Calculated properties

When SrMoWS6 (C2) is calculated with DFT-r2SCAN, the energy of mixing from SrW2S6 and SrMo2S6 in the C2/m structure is -1.927 meV/atom.

We ran DFT-r2SCAN on Hf2IrCo2 (P4/mbm) and found that its volume is 15 Å³/atom.

When YNi2Cu (R-3m) is calculated with DFT-r2SCAN, the lattice constant a is 4.054 Å, the lattice constant c is 13.43 Å, the density is 7.031 g/cm³, the mean distance to the nearest neighbour is 2.450 Å and the shortest distance between two atoms is 2.379 Å.

When LaY2Ga6 (R-3m) is calculated with DFT-PBEsol, the volume is 21 Å³/atom.

When the (110) surface plane of TiTa4Mn5 (P4/mmm) (t_film = 8.5 Å) is calculated with DFT-PBEsol, the surface energy is 3.1 J/m2.

We ran DFT-PBEsol on the (110) surface of VNi2Al3 (P4/mmm) (5.9 Å film) (remark: doubtful) and found that its density of states within about 0.2 eV of the Fermi level is 0.576 states/eV per atom, its spin polarisation near the Fermi level is 9.37 % and its largest spin moment on one atom is 1.400 μB.

We ran DFT-r2SCAN on the (100) surface plane of WRu4Al3 (I4/mmm) (t_film = 10.6 Å) and found that its work function is 4.9 eV.

When ScPdZn4 (F-43m) is calculated with HSE12s, the density of states within about 0.4 eV of the Fermi level is 0.507 states/eV per atom.

When Na2CrF4 (P21/c) is calculated with DFT-HSE06, the volume is 13 Å³/atom. Measurements on it find a volume of 12.92 Å³/atom (diffraction).

We ran DFT-r2SCAN on a neutral I vacancy (3-fold site) in RbNa2AcI6 (R3) (30-atom cell) and found that its net spin moment of the cell is 1 μB and its largest spin moment on one atom is 0.138 μB.

We ran DFT-PBEsol on Ta5VC3 (P3m1) and found that its density of states within about 0.4 eV of the Fermi level is 0.353 states/eV per atom.

We ran DFT-HSE06 on the (110) surface plane of Co2Pd2Ni (I4mm) (t_film = 5.5 Å) and found that its theoretical band gap is 0.0 eV.

When Fe5Pt3PdNi (P4mm) is calculated with EAM (force field), the elastic constant C44 is 93.87 GPa, the Poisson's ratio (Hill average) is 0.374, the longitudinal speed of sound in a polycrystal is 4.300 km/s, the transverse speed of sound in a polycrystal is 1.928 km/s and the elastic Debye temperature is 278.7 K.

When a sheet of Hf4TiSSe9 (Cm) (2 layers) is calculated with HSE06+D3, the theoretical band gap is 1.0 eV.

We ran DFT-PBEsol on Sr3Pd4Bi2Sb2 (P-3m1) and found that its density of states within about 0.4 eV of the Fermi level is 0.354 states/eV per atom, its shear modulus (Hill average) is 26.93 GPa, its Young's modulus (Hill average) is 70.79 GPa, its elastic constant C11 is 120.0 GPa, its elastic constant C12 is 61.10 GPa and its elastic constant C13 is 40.44 GPa.

When the (100) surface plane of MnPt7Si2 (I4/mmm) (t_film = 3.9 Å) is calculated with DFT-HSE06 (remark: not the ground state), the density of states within about 0.2 eV of the Fermi level is 0.269 states/eV per atom, the spin polarisation near the Fermi level is -11.82 % and the largest spin moment on one atom is 4.456 μB.